Calculated properties

Within r2SCAN, GeSe2O6 (P21/c) (-1% biaxial strain in the (100) plane) is found to have a total energy per atom referenced to zero strain of 0.712 meV/atom and a mean in-plane stress σ_∥ (positive = tensile) of -0.817 GPa.
Experiment gives GaN (P63mc) a formation enthalpy of -100 kJ/mol. Within PET-OMat-S (machine-learned potential), B1 GaN is found to have a formation energy per atom of 0.0 eV/atom.
Experimentally, In2O3 (R-3c) has a volume of 12.61 Å³/atom (diffraction). Within PBEsol, In2O3 (P6_3/mmc) is found to have a V/N of 13 Å3/atom.
Within rev-vdW-DF2, MgTaRu2 (Fm-3m) is found to have a V/N of 15 Å3/atom.
Within PET-MAD-S 1.6 (machine-learned potential), KAcTe2 (P6_3/mmc) is found to have a formation energy per atom of -1.7 eV/atom.
LiHfIrGe (F-43m) was studied in vdW-DF-cx, where its theoretical energy band gap equals 1.1 eV.
Within HISS, Ta3Mn3Ir3Al2Tl (Imm2) is found to have a theoretical energy band gap of 1.4 eV.
Within optB88-vdW, Pt3Au (Cmmm) is found to have a density of states within about 0.2 eV of the Fermi energy of 1.264 states/eV per atom.